PET-OMAD-S (machine-learned potential) gives SrSiH6 (R-3m) a cell volume per atom of 9.5 Å^3/atom.
hybrid DFT (HSE06) predicts that the (100) surface plane of Sc2NbSi2 (P4/mbm) (13.7-Å-thick slab) (remark: doubtful: it includes the strain energy of another functional's geometry) has a surface energy per unit area of 2.31 J m⁻².
hybrid DFT (HSE06) gives the (001) surface plane of pyrite-type SnN2 (5.1-Å-thick slab) a surface energy per unit area of 1.56 J m⁻².
evGW0@r²SCAN predicts that a neutral Se interstitial in HgZnSe2 (Pmn21) (32-atom cell) has a calculated largest energy gap near the Fermi level of 0.588 eV and a calculated E_LUMO − E_HOMO of 0.588 eV.
DFT (LDA) predicts that PtSeTe (P3m1) has an electronic DOS in a window of about ±0.4 eV centered on the Fermi energy of 0.346 states/eV per atom.
hybrid DFT (HSE06) predicts that ordered Ba2CaSn0.5Ge0.5Te4 (C2/m) has a cell volume per atom of 37.1 Å^3/atom.
MACE-MPA-0+D3(BJ) (machine-learned potential) gives UB2O6 (uranyl metaborate) (C2/c) a heat of formation of -2.85 eV per atom. In the lab, it shows a formation enthalpy of -2543 kJ/mol (298.15 K, reaction calorimetry).
r²SCAN+SOC predicts that a neutral titanium-site vacancy in TiMo2Al2 (P4/mbm) (30-site supercell) has an electronic DOS in a window of about ±0.4 eV centered on the Fermi energy of 0.449 states/eV per atom.
SCAN+rVV10 gives copper-site cadmium in chalcopyrite copper indium ditelluride (substituted fraction x = 1/8) (remark: doubtful: it includes the strain energy of another functional's geometry) a substitution energy of 0.33 eV.
DFT (r2SCAN) gives the (010) surface plane of Sc3Mn2PdGe3 (Amm2) (11.3-Å-thick slab) (remark: not the ground state; doubtful) an E_vac − EF of 3.37 eV.
DFT-PBEsol predicts that TiIr2RhAl4 (R-3m) (remark: not the ground state; without LO-TO splitting) has a top zone-centre optical mode of 378 1/cm.
hybrid DFT (HSE06) predicts that a neutral silver antisite on the phosphorus site (site 1 of 3) in Sr2AgCu3P4 (P-4m2) (30-site supercell) has an electronic DOS in a window of about ±0.4 eV centered on the Fermi energy of 0.249 states/eV per atom.
hybrid DFT (HSE06) gives ordered In0.375Ga0.25Al0.375P (Pm) a heat of formation of -0.50 eV per atom.
r²SCAN+SOC predicts that Sc3In7 (P-1) has an electronic DOS in a window of about ±0.4 eV centered on the Fermi energy of 0.492 states/eV per atom.
DFT (r2SCAN) predicts that ordered Zr0.5Ti0.5FeH (C2/m) (remark: doubtful: the cells may be in different spin or electronic states, so their differences needn't come from the stated change) has a density of 6.829 g/cm^3.
DFT (r2SCAN) gives K2ZnGe2O6 (C222_1) an a-axis lattice constant of 6.374 Å, a unit-cell parameter b of 9.806 Å and a c-axis length of 10.83 Å.